We ran r2SCAN on aluminum phosphate (space group #82) and found that its r2SCAN electronic dielectric constant is 1.80. When AlPO4 (P3221) is measured, the electronic permittivity is 2.35 (along c, optical value quoted from Weber's handbook). When PbNaI3 (space group #161) is calculated with r2SCAN, the r2SCAN electronic dielectric constant is 4.89. When HgBrCl (space group Pnma) is calculated with r2SCAN, the r2SCAN electronic dielectric constant is 3.96. When GaCsO2 (space group #227) is calculated with r2SCAN, the r2SCAN electronic dielectric constant is 3.22. We ran r2SCAN on LiAlF4 (space group Cmcm) and found that its r2SCAN electronic dielectric constant is 1.86. When Hg4O2BrF (space group P-1) is calculated with r2SCAN, the r2SCAN electronic dielectric constant is 6.22. We ran r2SCAN on Ca2C3 (space group #12) and found that its r2SCAN electronic dielectric constant is 6.95. We ran r2SCAN on RaBaSiSeS3 (space group Pnma) and found that its r2SCAN electronic dielectric constant is 4.62. When AlInZnTe4 (space group #82) is calculated with r2SCAN, the r2SCAN electronic dielectric constant is 8.16. When Be2HgO3 (space group #65) is calculated with r2SCAN, the r2SCAN electronic dielectric constant is 4.23. We ran r2SCAN on ordered PdSe0.5S1.5 (space group #1) and found that its r2SCAN electronic dielectric constant is 12.02. When WTaLiO6 (space group #146) is calculated with r2SCAN, the r2SCAN electronic dielectric constant is 3.94.